Calculated properties

molybdenum diselenide, sheet, under an in-plane biaxial strain of -1.5% by PET-OMAD-S (machine-learned potential) → lowest zone-center optical phonon frequency (negative if imaginary) 164.8 1/cm
CaPb3 (space group Pm-3m) by r2SCAN meta-GGA → lowest zone-center optical phonon frequency (negative if imaginary) 10.92 1/cm
WMoIr2O8 (tungsten molybdenum iridium oxide) (space group Pmmm) by MACE-MPA-0 (machine-learned potential) (remark: doubtful: it relaxed to a cell whose proportions differ from the given one's by over 8%) → lowest zone-center optical phonon frequency (negative if imaginary) 67.65 1/cm
ordered Mo0.5W0.5O3 (space group P4mm), -1.6% (001) biaxial strain by SevenNet-0 (machine-learned potential) → lowest zone-center optical phonon frequency (negative if imaginary) -110.6 1/cm
Mg2ZnO3 (space group P-6m2) by DFT (PBE) → lowest zone-center optical phonon frequency (negative if imaginary) 101.6 1/cm, orientationally averaged electronic relative permittivity εr,∞ 3.545, static refractive index n(0) averaged over directions 1.883
Zr-Ni-Au-In compound ZrNiAuIn (space group P4mm) by PET-OMat-S (machine-learned potential) → lowest zone-center optical phonon frequency (negative if imaginary) 59.30 1/cm
cooperite (platinum(II) sulfide), +2% (001) biaxial strain, out-of-plane dimension fixed by optB88-vdW → lowest zone-center optical phonon frequency (negative if imaginary) 100.4 1/cm
Pd5ZnSe (space group P4/mmm) by DFT (PBEsol) → lowest zone-center optical phonon frequency (negative if imaginary) 87.00 1/cm
AsGaInP (space group P3m1), P = 4 GPa by PW91 → lowest zone-center optical phonon frequency (negative if imaginary) 47.04 1/cm
ordered Hg0.5Zn0.5Te (space group P-4m2), -4.5% axial strain in the [001] direction by PET-OMat-S (machine-learned potential) → lowest zone-center optical phonon frequency (negative if imaginary) 30.50 1/cm
copper gallium oxide (space group P3m1) by SevenNet-0 (machine-learned potential) → lowest zone-center optical phonon frequency (negative if imaginary) 57.08 1/cm
SnSSe (space group C2/m) by DFT-LDA → lowest zone-center optical phonon frequency (negative if imaginary) 64.64 1/cm
Na-Zn compound Na2Zn (space group I4/mcm) by r2SCAN meta-GGA (remark: doubtful: it relaxed to a cell whose proportions differ from the given one's by over 8%) → lowest zone-center optical phonon frequency (negative if imaginary) 57.09 1/cm
In5GaN6 (indium gallium nitride) (space group Pmm2) by GFN1-xTB (tight binding) → lowest zone-center optical phonon frequency (negative if imaginary) 55.41 1/cm
Ga6AlP3As4 (space group R3m) by SevenNet-l3i5 (machine-learned potential) → lowest zone-center optical phonon frequency (negative if imaginary) 34.02 1/cm
zinc blende aluminum arsenide (space group F-43m), -3% (001) biaxial strain by DFT (PBE) → lowest zone-center optical phonon frequency (negative if imaginary) 355.8 1/cm, orientationally averaged electronic relative permittivity εr,∞ 9.416; vs lab value: unstrained AlAs (F-43m): electronic permittivity 8.16